Simulation summary

* TaRu$_{3}$Si$_{2}$ (P4/mmm), neutral tantalum on the ruthenium site ($\mathrm{Ta_{Ru}}$) (14-fold site), 24-atom cell, from the pure elements: r2SCAN defect formation energy 1.92 eV
* Zn3V2O8 (Cmce), Nb substituting for V, 1 in 4: HSE06 theoretical largest gap near E$_{F}$ 4.681 eV, theoretical HOMO-LUMO energy gap ΔE$_{HL}$ 4.681 eV; vs experiment: undoped Zn3V2O8 (Cmce): band gap = 2.96 eV (powder, UV-vis absorption edge with integrating sphere)
* Nb$_{2}$CSb (R$\bar{3}$m), (11$\bar{2}$0) surface, 11.4 Å film: PBEsol surface energy γ 2.13 J m-2
* InGaAs2 (I-42d), (110) surface, 10.4 Å film: r2SCAN theoretical bandgap 1.12 eV; vs experiment: bulk Ga0.5In0.5As (alloy, F-43m): band gap = 0.81 eV
* AuAg$_{4}$In (Cmmm), (100) surface, 6.1 Å film: LDA (remark: doubtful) DOS within ~0.2 eV of E$_{F}$ 0.296 states/eV per atom
* Lu$_{2}$Ge$_{2}$O$_{7}$ (lutetium pyrogermanate) (C2/m), (110) surface, 5.4 Å film: HSE06 IP 7.85 eV
* Zn₂HfO₄ (Imma), boron at the zinc position (4-fold site), substitution level 1/8: r2SCAN lattice constant a 5.744 Å, cell length b 6.292 Å, lattice constant c 8.678 Å, avg. dopant–NN distance (4 neighbors) 1.548 Å, volumetric strain based on volume per atom -4.404 %
* PbSnSSe (P21/m), neutral S-on-Pb antisite, 32-atom cell, from the pure elements: LDA (remark: doubtful: it includes the strain energy of another functional's geometry) defect formation energy 2.19 eV
* PdAuAl$_{4}$ (P4/mmm): PBEsol formation energy -0.54 eV atom⁻¹
* MgPbS$_{2}$ (R$\bar{3}$m), (11$\bar{2}$0) surface, 7.8 Å film: HSE06 average nearest-neighbor distance ⟨d$_{NN}$⟩ 2.505 Å, slab thickness d between the centres of the outermost atoms 6.731 Å, shortest interatomic distance 2.422 Å
* Cd$_{4}$MgHgZn$_{2}$Te$_{8}$ (Imm2): HLE16 orientationally averaged effective hole mass (harmonic average) 0.320 mₑ
* MgAgCl3 (P21/m), (110) surface, 13.1 Å film: LDA electron affinity (EA) 4.43 eV
* Cr$_{2}$AlB$_{2}$ MAB phase, (100) surface, 7.3 Å film: PBEsol surface energy γ 3.66 J m-2
* Li$_{4}$Ti$_{5}$O$_{12}$ (C2/c), niobium-for-titanium substitution ($\mathrm{Nb_{Ti}}$) (site 1 of 3), 1 in 10: r2SCAN lattice constant a 8.365 Å, cell length b 8.371 Å, lattice constant c 13.23 Å, avg. dopant–NN distance (6 neighbors) 2.007 Å, volumetric strain based on volume per atom 1.126 %
* MgHg$_{3}$STe$_{3}$ (Amm2): HSE06 formation energy -0.42 eV atom⁻¹
* SrFe$_{2}$O$_{6}$ (P$\bar{3}$1m): PBEsol (remark: doubtful: two programs disagree under PBEsol) formation energy -1.64 eV atom⁻¹
* Mg$_{5}$Zn$_{3}$O$_{8}$ (P2/m), neutral oxygen vacancy ($\mathrm{V_{O}}$) (site 4 of 4), 32-atom cell, from the pure elements: PBEsol defect formation energy 5.55 eV
* Sc$_{4}$RuPd$_{3}$ (P4/mmm), (110) surface, 4.5 Å film: r2SCAN theoretical bandgap 0.00 eV
* BaRuP (P4/nmm), (100) surface, 4.0 Å film: r²SCAN+rVV10 (remark: doubtful: it includes the strain energy of another functional's geometry) surface energy γ 1.17 J m-2
* HfZrSi$_{4}$ (P$\bar{1}$): vdW-DF2 volume per atom 17.8 Å³/atom
* TiVZn$_{4}$ (P4/mmm), (110) surface, 3.8 Å film: WC (remark: doubtful) DOS within ~0.2 eV of E$_{F}$ 0.805 states/eV per atom
* PbGeP$_{2}$O$_{8}$ (C2/c), neutral phosphorus on the germanium site ($\mathrm{P_{Ge}}$), 48-atom cell: PBEsol total magnetic moment per cell 1 μB, max. atomic spin moment m$_{s}$ 0.270 μB
* NbSn$_{2}$S$_{6}$ (P$\bar{3}$1m), two-dimensional (2D) nanosheet, 2 layers: r²SCAN+D3(BJ) (remark: doubtful: the cells may differ in a second way, such as a distortion that only some of them made, so their differences needn't come from the stated change) vacuum work function 6.01 eV
* Y$_{3}$RuO$_{6}$ (R$\bar{3}$), neutral ruthenium vacancy ($\mathrm{V_{Ru}}$) (site 2 of 2), 40-atom cell: PBEsol (remark: doubtful: the moment doesn't fit the electron count, so bands are partly filled on this k-mesh) total magnetic moment per cell 3.269 μB, max. atomic spin moment m$_{s}$ 0.707 μB
* Mn$_{4}$RuCo$_{3}$ (Pmmm), copper-for-cobalt substitution ($\mathrm{Cu_{Co}}$) (site 1 of 2), 1 in 12: PBEsol substitution energy E$_{sub}$ 0.82 eV
* Mo3AsP2 (R32): r2SCAN density 7.832 g cm⁻³, average nearest-neighbor distance ⟨d$_{NN}$⟩ 2.471 Å, lattice constant a 5.675 Å, lattice constant c 9.685 Å, average distance d$_{avg}$ from P to the 6 nearest atoms 2.477 Å, average distance d$_{avg}$ from As to the 6 nearest atoms 2.507 Å
* Ti$_{3}$Sn (Pm$\bar{3}$m), magnesium-for-titanium substitution ($\mathrm{Mg_{Ti}}$), 1 in 24: PET-OMat-S (machine-learned potential) substitution energy E$_{sub}$ 0.48 eV
* Fe$_{6}$Ga$_{4}$Si$_{3}$Ge$_{5}$ (Amm2): r2SCAN average distance d$_{avg}$ from Ge to the 7 nearest atoms 2.503 Å
* Zr$_{8}$Al$_{4}$CN$_{3}$ (P$\bar{3}$m1): HSEsol DOS within ~0.4 eV of E$_{F}$ 0.296 states/eV per atom
* TiAgCuAl$_{9}$ (P4mm): PBEsol DOS within ~0.4 eV of E$_{F}$ 0.409 states/eV per atom
* BaIrPdIn$_{2}$ (P4/nmm): HSEsol+SOC DOS within ~0.2 eV of E$_{F}$ 0.473 states/eV per atom
* Mn2Fe3Ni2 (C2/m): PBEsol (remark: not the ground state; doubtful) net magnetization 0.09 μB/atom